## MoNb2V (space group F-43m)
SCAN results
volume: 16.2 Å³ per atom

## beta1-trinickel silicide, +4.5% shear, axes [110] and [001]
HSE12s results
lowest optical phonon at the zone centre (negative if imaginary): 176.9 cm⁻¹

## GaLaNi (space group P-6m2)
rSCAN results
density of states within about 0.2 eV of the Fermi level: 0.747 states/eV per atom
mean Fermi velocity: 4.325 10⁵ m/s

## SO3 (sulfur trioxide) (space group P21/c), under biaxial strain of +1% in the (010) plane
evGW@r2SCAN results
calculated smallest direct gap: 10.43 eV

## BaO6SnW (space group P312), lattice fixed to that of SrSnWO6
HSE06 results
calculated band gap: 3.88 eV

## HgIn4P4Se (space group R3m)
HISS results
calculated band gap: 1.49 eV

## tetragonal PdO (space group P42/mmc), +2% uniaxial strain along [001]
MACE-MPA-0 (machine-learned potential) results
volume: 12.9 Å³ per atom
expt.: unstrained PdO (P42/mmc): volume = 12.23 Å³/atom (diffraction)

## Cu2MgSc (space group Fm-3m)
PET-OMAD-S (machine-learned potential) results
bulk modulus: 83 GPa

## AlInO3 (space group R3m), under biaxial strain of -2.4% in the (11-20) plane
HSE06 results
calculated smallest direct gap: 4.322 eV

## KO2RbTl2 (space group Cm), under biaxial strain of -0.8% in the (010) plane
PBEsol results
static dielectric constant: 10.3

## C54-titanium disilicide, -1.2% [001] uniaxial strain
PBEsol results
volume: 13.7 Å³ per atom
expt.: unstrained TiSi2 (Fddd): volume = 14.14 Å³/atom (diffraction)

## Al4Ga3P7 (space group R3m)
HISS+SOC results
calculated band gap: 2.44 eV